Calculations on V3GeN (Cmcm) (at 2.5 GPa) with r2SCAN meta-GGA yield a distance from Ge to its farthest first-shell neighbor of 2.555 Å and a volume change of -1.201 %. Calculations on Nb2Si (P-3m1) with GGA-PBE yield a DOS near E$_{F}$ (about ±0.2 eV) of 0.520 states/eV per atom and a ⟨v$_{F}$⟩ of 5.748 10⁵ m/s. With r2SCAN meta-GGA, we obtain for double perovskite MoTiSr$_{2}$O$_{6}$ (Fm$\bar{3}$m, cubic) a V/N of 12.2 A^3/atom. With SevenNet-0 (machine-learned potential), we obtain for wurtzite germanium carbide (P6$_{3}$mc, hexagonal) (started as wurtzite) a ΔE$_{f}$ of 0.41 eV atom⁻¹. With GFN1-xTB (tight binding), we obtain for Ag (Fm-3m) a V/N of 18.9 A^3/atom. In experiments on it, the volume is 17.06 Å³/atom (diffraction). With PBE+D3(BJ), we obtain for trigonal zirconium(IV) selenide (P$\bar{3}$m1, trigonal) (+1% uniaxial strain along [1-100]) a ⟨ε$_{⊥}$⟩ of -0.177 %. Calculations on hexagonal Co$_{2}$Nb (P6$_{4}$22, hexagonal) (at 4.5 GPa) with GGA-PBE yield a net magnetic moment μ of 0.11 μB per atom. With GGA-PBEsol, we obtain for hexagonal cobalt monosulfide (P6$_{3}$/mmc, hexagonal) a V/N of 14.3 A^3/atom. With LAK, we obtain for tetragonal ZnBaSbF (P4/nmm, tetragonal) a ΔE$_{f}$ of -2.02 eV atom⁻¹. Calculations on tetragonal MgSb$_{2}$ (I4/mmm, tetragonal) with DFT-LDA yield a ΔE$_{f}$ of -0.05 eV atom⁻¹. Calculations on hexagonal MoWS$_{2}$Se$_{2}$ (P$\bar{6}$m2, hexagonal) (+2% uniaxial strain along [1-100]) with PET-OMat-S+D3(BJ) (machine-learned potential) yield a lowest ω$_{opt}$(Γ) (< 0 if imaginary) of 23.47 1/cm. Calculations on NaCl-type zirconium monoboride (on the lattice of ZrC) with GGA-PBE yield a Debye temperature (elastic) of 572.5 K.